{"formula": "barium carbide", "sg": "C2/c, no. 15", "xc": "r²SCAN", "mean atomic volume [A^3/atom]": 23.4}
{"formula": "Ir6SiGe", "sg": "I-42m, no. 121", "case": "+0.75% strain applied along the [001] axis", "xc": "GGA-PBEsol", "electronic density of states near the Fermi level (within about 0.2 eV) [states/eV per atom]": 0.554, "strain energy Es [meV atom⁻¹]": 0.933, "longitudinal stress in uniaxial tension (+) or compression (−) [GPa]": 2.739}
{"formula": "K2PbHfTe4", "sg": "P2/m, no. 10", "xc": "GGA-PBEsol", "modulus of rigidity (Hill average) [GPa]": 17.57, "VRH-averaged elastic modulus E [GPa]": 43.94, "ν (Hill average)": 0.250, "vL (polycrystal) [km s⁻¹]": 2.980, "transverse acoustic velocity vT in polycrystalline form [km s⁻¹]": 1.720}
{"formula": "LuB2C2", "sg": "P4/mbm, no. 127", "xc": "r²SCAN", "mean atomic volume [A^3/atom]": 9.7, "experiment": "volume = 9.76 Å³/atom (diffraction)"}
{"formula": "Hg2Zn4S5Se", "sg": "R3m, no. 160", "case": "biaxial ε∥ = +1%, (0001) plane", "xc": "PET-OMat-S (machine-learned potential)", "strain energy Es [meV atom⁻¹]": 1.553, "mean in-plane stress σ∥ (positive = tensile) [GPa]": 1.058}
{"formula": "AuYTe2", "sg": "R3m", "case": "on the lattice of AgYTe2", "xc": "rVV10", "electronic density of states near the Fermi level (within about 0.2 eV) [states/eV per atom]": 0.092}
{"formula": "Ba2SrSc", "sg": "P4mm, no. 99", "xc": "GGA-PBEsol", "formation energy from the elements [eV atom⁻¹]": 0.22}
{"formula": "Sr3CaS2O2", "sg": "Cmmm", "xc": "AM05", "formation energy from the elements [eV atom⁻¹]": -2.36}
{"formula": "BaMg2SeS2", "sg": "Immm, no. 71", "case": "-1.5% strain applied along the [001] axis", "xc": "GGA-PBEsol", "strain energy Es [meV atom⁻¹]": 1.473, "longitudinal stress in uniaxial tension (+) or compression (−) [GPa]": -1.345}
{"formula": "Au3NbSe2Te2", "sg": "Cmm2, no. 35", "xc": "GGA-PBEsol", "remark": "without LO-TO splitting", "highest Γ-point phonon frequency [cm⁻¹]": 272}
{"formula": "MgCd3Ge2O8", "sg": "R-3m, no. 166", "xc": "HISS", "computed electronic band gap [eV]": 3.79}
{"formula": "Hf3TiIr4", "sg": "Imm2, no. 44", "case": "biaxial ε∥ = -1%, (100) plane", "xc": "r²SCAN", "remark": "without LO-TO splitting", "highest Γ-point phonon frequency [cm⁻¹]": 240}
{"formula": "CuC2N2O2", "sg": "P-1, no. 2", "xc": "TASK", "remark": "not the ground state", "magnetic moment [μB/atom]": 0.14}
{"formula": "SrRhZnAl2", "sg": "I4mm", "xc": "HSE06", "remark": "without LO-TO splitting", "highest Γ-point phonon frequency [cm⁻¹]": 305}
{"formula": "TaSiP2", "sg": "Amm2, no. 38", "xc": "BEEF-vdW", "formation energy from the elements [eV atom⁻¹]": -0.29}
{"formula": "CrMn2Ni", "sg": "P4/mmm, no. 123", "xc": "PET-OMat-S (machine-learned potential)", "min. optical phonon freq. at Γ (imag. as negative) [cm⁻¹]": 164.5}
{"formula": "Zn5GaSn", "sg": "P4/mmm", "xc": "GGA-PBEsol", "min. optical phonon freq. at Γ (imag. as negative) [cm⁻¹]": 23.72}
{"formula": "Be2Cl3I", "sg": "Cm, no. 8", "xc": "r2SCAN+D3(BJ)", "min. optical phonon freq. at Γ (imag. as negative) [cm⁻¹]": 53.05}
{"formula": "TaCo2Ni", "sg": "P4/mmm, no. 123", "xc": "PBEsol+DMFT", "maximum dynamically screened moment of a d shell in the paramagnetic state [μ_B]": 0.243, "max. instantaneous d moment [μ_B]": 1.432, "quasiparticle mass enhancement factor m*/mb": 1.533}
{"formula": "Sn2Ge4SiC", "sg": "Fmm2, no. 42", "case": "+1.6% strain applied along the [001] axis", "xc": "GFN1-xTB (tight binding)", "mean atomic volume [A^3/atom]": 22.1}
{"formula": "Ca2RhCuN", "sg": "P4/mmm", "xc": "r²SCAN", "electronic density of states near the Fermi level (within about 0.2 eV) [states/eV per atom]": 0.396, "polarization-averaged intraband plasma energy [eV]": 4.642, "unscreened plasma energy in the basal plane [eV]": 2.664, "unscreened plasma frequency along c [eV]": 7.104, "ρ0λ averaged over transport directions [10⁻¹⁶ Ω m²]": 15.04, "product of resistivity and electron mean free path in the ab plane [10⁻¹⁶ Ω m²]": 40.52}
{"formula": "CuTaGe", "sg": "I4/mmm", "xc": "GGA-PBEsol", "mean atomic volume [A^3/atom]": 14.4}
{"formula": "Ir3In2Al", "sg": "P4/mmm, no. 123", "case": "biaxial ε∥ = +2.4%, (001) plane", "xc": "r²SCAN", "remark": "without LO-TO splitting", "highest Γ-point phonon frequency [cm⁻¹]": 348}
{"formula": "Na2LiWO3F3", "sg": "R3, no. 146", "xc": "G0W0+BSE", "Eb^exc of the direct-exciton ground state [eV]": 3.390, "photon energy of the first optically allowed exciton resonance [eV]": 5.864, "refractive index n at 589 nm with electron-hole interaction": 1.621}